Simulation summary

formula; symmetry; system; theory; result; experiment
InAlGa₄N₆; #146; +2% biaxial strain in the (11-20) plane, other dimensions held; DFT (PBEsol); computed minimum direct band gap 1.424 eV; -
Al2SiO5; Pnnm; -; HSE06 hybrid DFT; enthalpy of formation -3.12 eV/atom; formation enthalpy -2592 kJ/mol (298 K, NIST-JANAF thermochemical tables)
In2Se5; Cc; -2% uniaxial strain along [100]; r²SCAN+D3(BJ); "maximum first-shell In–neighbour separation r_max 2.737 Å; avg. transverse strain ε_T 0.497 %"; -
aluminum selenide; #109; -; DD-r²SCANH; computed band gap 4.19 eV; Al2Se3 (wurtzite, P63mc): band gap 3.1 eV (298 K)